PBEsol run on InGa2Al2P5 (Pm) finished: volume per atom = 21.2 Å³ per atom
vdW-DF-cx run on CuInO2 (copper indium oxide) (R3m) finished: computed bandgap energy = 0.00 eV
PET-MAD-S 1.6+D3(BJ) (machine-learned potential) run on Mg3Cd3Te5S (P31m) finished: formation energy from the elements = -0.88 eV/atom
PBE run on In5GaP6 (P31m) finished: K0 = 62 GPa
PBE+D3 run on SiSe2 (silicon diselenide) (I-42d), (110) facet, 8.0 Å film (remark: doubtful: it includes the strain energy of another functional's geometry) finished: surface formation energy = 0.61 J/m2
PBEsol run on ZnGeP2 (zinc germanium phosphide) (P-4m2), neutral point defect V_Ge, 32-atom cell finished: average nearest-neighbor outward relaxation at the defect site = -0.257 Å, displacement d_max of the most displaced host atom = 0.279 Å
HSE06@PBE run on Ga2S3 (gallium(III) sulfide) (R-3), (11-20) facet, 12.4 Å film (remark: doubtful: the cells may differ in a second way, such as a distortion that only some of them made, so their differences needn't come from the stated change) finished: computed minimum vertical band gap = 2.684 eV [experimental value: bulk Ga2S3 (monoclinic, Cc): band gap = 3.05 eV (single crystal, 300 K, thermoreflectance)]
PBEsol run on PdNiGe (P4/nmm), (100) facet, 7.2 Å film finished: average nearest-neighbour interatomic distance = 2.383 Å, height difference between the highest and lowest nuclei in the film = 5.497 Å, smallest interatomic separation = 2.333 Å
PBEsol run on Pt3Au (C2/c) (remark: doubtful) finished: average DOS within approximately ±0.4 eV of the Fermi level = 1.130 states/eV per atom
PBEsol run on MgCdZn2O4 (Cm) finished: effective mass of electrons = 0.16 mₑ
r2SCAN+D3(BJ) run on tetragonal strontium carbide, (110) facet, 8.7 Å film finished: conduction band minimum below the vacuum level = 2.69 eV
revPBE+D3(BJ) run on Sb4SeTe5 (P-1) finished: volume per atom = 29.9 Å³ per atom